Simulation summary

| crystal | space group | case | experiment | method | result |
|---|---|---|---|---|---|
| lanthanum tin phosphide (LaSnP₂) | P4/nmm | - | - | GGA-PBE | density ρ 5.06 g cm⁻³; energy above the lowest-energy combination of other phases 146 meV per atom; cohesive energy 4.29 eV/atom; density of states at the Fermi level 0.24 per eV per atom |
| intermetallic LuHfIr | P4/nmm | - | - | GGA-PBE | formation energy -0.68 eV/atom |
| V3MoIr2B4 | Pmm2 | - | - | r²SCAN | magnetic moment per atom 0.00 μB per atom |
| NaClO4·H2O | C2/c | - | - | r²SCAN | r2SCAN electronic dielectric constant 2.10 |
| cesium sodium iodide (Cs₂NaI) | R3̄m | - | - | HSE | density ρ 2.43 g cm⁻³; energy above the lowest-energy combination of other phases 74 meV per atom |
| iron rhenium oxide (FeRe₂O₆) | P4₂/mnm | - | - | r²SCAN | average volume per atom 10.5 Å³ per atom |
| MgHgCoWO₆ | P1 | - | - | r2SCAN+U | theoretical minimum vertical gap between the valence and conduction bands 1.65 eV |
| hafnium telluride (HfTe₅) | Cmcm | - | volume 32.95 Å³/atom (diffraction) | r2SCAN+rVV10 | average volume per atom 33.6 Å³ per atom |
| calcium oxide (CaO₂) | C2/c | - | - | r²SCAN | average volume per atom 12.3 Å³ per atom |
| Cs₂ZnSiTe₄ | C222 | - | - | r²SCAN | magnetic moment per atom 0.00 μB per atom |
| intermetallic Nb₅CoRh₂ | P4̄m2 | - | - | GGA-PBE | average volume per atom 16.3 Å³ per atom |
| RbClO3 | I-43m | - | RbClO3 (R3m): formation enthalpy -404 kJ/mol (298 K) | GGA-PBE | formation energy -0.74 eV/atom |
| BaAgSeF | Cmme | - | - | HSE | theoretical minimum vertical gap between the valence and conduction bands 3.00 eV; density ρ 5.90 g cm⁻³ |
| copper oxide (Cu₄O₅) | C2/m | - | - | the learned potential PET-OMATPES | energy above the crystal of the lowest-lying other structure found after optimizing both solely with an ML potential -30 meV per atom |
| rubidium indium tin selenide (RbInSn₂Se₆) | P1 | - | - | r2SCAN+rVV10 | average volume per atom 31.3 Å³ per atom |
| NiAs-type CrSe | - | - | ordered moment 2.9 μB (powder, for Cr, in the basal plane, neutron diffraction) | r²SCAN | site magnetic moment (max.) 3.71 μ_B; volume magnetization μ0M 1.21 T; absolute value of the spin polarization at EF 100 %; ferromagnetic stabilization energy relative to the lowest competing magnetic order 27 meV per magnetic atom |
| alpha-MoB2 | P6/mmm | - | density 7780 kg/m³ (AlB2 type), cohesive energy 6.55 eV per atom (hexagonal, atomization energy from thermochemical data at 298 K) | r²SCAN | density ρ 7.45 g cm⁻³; cohesive energy 6.28 eV/atom; density of states at the Fermi level 0.49 per eV per atom |
| UNiSi | Pnma | no spin | - | r²SCAN | theoretical band gap Eg 0.00 eV |
| LuInTe2 | P63/mmc | - | - | r2SCAN+rVV10 | average volume per atom 32.2 Å³ per atom |
| LiCrO2 | P63mc | - | - | r2SCAN+rVV10 | formation energy -2.44 eV/atom |
| sodium cobalt sulfide (NaCoS₂) | I4/mcm | - | - | r²SCAN | density ρ 3.25 g cm⁻³; energy above the lowest-energy combination of other phases 193 meV per atom; cohesive energy 3.57 eV/atom; density of states at the Fermi level 0.28 per eV per atom |
| Li₂Nb₂CN₂ | P6₃mc | - | - | r²SCAN | formation energy -0.91 eV/atom |
| intermetallic NdMg₂Cd | Fm3̄m | - | - | r²SCAN | B0 46 GPa |
| lithium aluminum selenide (LiAlSe₂) | Cmmm | - | LiAlSe2 (Pna21): band gap 3.6 eV (powder, optical band gap) | HSE | theoretical band gap Eg 3.23 eV |